DFT results

BaEu$_{2}$VO$_{5}$ (Immm, #71) / r²SCAN+U / volume: 14 Å³ per atom
MoCr$_{2}$Si (Ama2, #40) / DFT (r2SCAN) / volume: 13 Å³ per atom
molybdenum triboride (R-3m, #166) / DFT (r2SCAN) / volume: 9 Å³ per atom
TmCu2Si2 (I4/mmm) / DFT (r2SCAN) / volume: 15 Å³ per atom
Bi3NiMn2O9 (C2/c) / r²SCAN+U / volume: 12 Å³ per atom
V2MnRh9 (P4/mmm) / DFT (r2SCAN) / volume: 14 Å³ per atom
CaMg$_{4}$Ga (Pmma, #51) / DFT (r2SCAN) / volume: 24 Å³ per atom
TaP$_{3}$ (Imm2, #44) / DFT (r2SCAN) / volume: 16 Å³ per atom
ZnMnSe2 (P3m1) / DFT (r2SCAN) / volume: 24 Å³ per atom
Ru$_{5}$InSi$_{4}$ (P4/mmm, #123) / DFT (r2SCAN) / volume: 13 Å³ per atom
Nb$_{5}$Rh$_{6}$Ga (Immm, #71) / DFT (r2SCAN) / volume: 15 Å³ per atom
MgMnSi (P4/nmm, #129) / DFT (r2SCAN) / volume: 17 Å³ per atom
Fe2NiSi (F-43m) / DFT (r2SCAN) / volume: 11 Å³ per atom
Rb$_{2}$NbI$_{5}$Cl (I4mm, #107) / r²SCAN+rVV10 / volume: 39 Å³ per atom
Ac$_{4}$O$_{2}$S$_{3}$F$_{2}$ (P-3m1, #164) / DFT (r2SCAN) / volume: 22 Å³ per atom
C16H16Cl2O2Sn (Cc) / r²SCAN+rVV10 / volume: 11 Å³ per atom
K$_{3}$Ac$_{3}$PuSe$_{8}$ (R-3m, #166) / r²SCAN+rVV10 / volume: 35 Å³ per atom
MnGeOTe (P2$_{1}$/m, #11) / DFT (r2SCAN) / volume: 19 Å³ per atom
RbTbCdTe$_{3}$ (Cmcm, #63) / r²SCAN+rVV10 / volume: 35 Å³ per atom
Sr$_{4}$Zn$_{2}$Ga (R-3m, #166) / DFT (r2SCAN) / volume: 34 Å³ per atom
SrRh$_{2}$Zn$_{3}$ (P6/mmm, #191) / DFT (r2SCAN) / volume: 18 Å³ per atom
IrCuZn$_{2}$ (P4/mmm, #123) / DFT (r2SCAN) / volume: 13 Å³ per atom
BaSc$_{2}$Bi$_{2}$S (P4/mmm, #123) / r²SCAN+rVV10 / volume: 29 Å³ per atom
Sr$_{2}$Mg$_{2}$Zn$_{3}$ (C2/m, #12) / DFT (r2SCAN) / volume: 25 Å³ per atom
Lu2PbAt2 (P-3m1) / r²SCAN+rVV10 / volume: 35 Å³ per atom
InTi$_{5}$Se$_{2}$S$_{6}$ (C2/m, #12) / DFT (r2SCAN) / volume: 19 Å³ per atom
LuPb$_{2}$ (I4/mmm, #139) / DFT (r2SCAN) / volume: 28 Å³ per atom [lab value: volume = 30.03 Å³/atom (diffraction)]
Ca$_{2}$CeZrP$_{4}$ (P2/m, #10) / DFT (r2SCAN) / volume: 23 Å³ per atom
La$_{2}$Pt$_{4}$ZnSb$_{3}$ (P-4m2, #115) / DFT (r2SCAN) / volume: 22 Å³ per atom
K3Ag2CdCl9 (P-3m1) / r²SCAN+rVV10 / volume: 26 Å³ per atom
KNaRu$_{2}$O$_{8}$ (C2/m, #12) / DFT (r2SCAN) / volume: 16 Å³ per atom
Y$_{3}$AgCd$_{3}$Ga$_{2}$ (P-62m, #189) / DFT (r2SCAN) / volume: 22 Å³ per atom